AlInPSb (space group P4̄m2) was studied in PBEsol, where its bulk modulus B0 equals 60 GPa. Within PBEsol, A15 tungsten (under biaxial strain of -0.75% in the (001) plane) is found to have a min. optical phonon freq. at Γ (imag. as negative) of 100.8 1/cm. Within PBEsol, SnRuNb₆ (space group Pm3̄) is found to have a mean atomic volume of 17.4 Å^3/atom. Within PBEsol, barium trisulfide (space group P4̄2₁m) is found to have a mean atomic volume of 23.6 Å^3/atom. Experiment gives BaS3 (P21212) a volume of 24.16 Å³/atom (diffraction). AgBi3O6 (space group P2/m) was studied in PBEsol, where its bulk modulus B0 equals 87 GPa. Within HSE06, Y₂SbO₂ (space group I4/mmm) (fixed Y₂BiO₂ cell) is found to have a min. optical phonon freq. at Γ (imag. as negative) of 57.95 1/cm. Ta₃ZnB₈ (space group P6/mmm) was studied in r²SCAN-L, where its density of states within about 0.4 eV of the Fermi energy equals 0.249 states/eV per atom. Within HSE06, scandium vanadate (space group P2/c) (uniaxially strained by -1.6% along [010]) is found to have a computed minimum vertical band gap of 3.563 eV. Experimentally, unstrained ScVO4 (I41/amd) has an optical gap of 3.49 eV (77 K, lowest band of the luminescence excitation spectrum).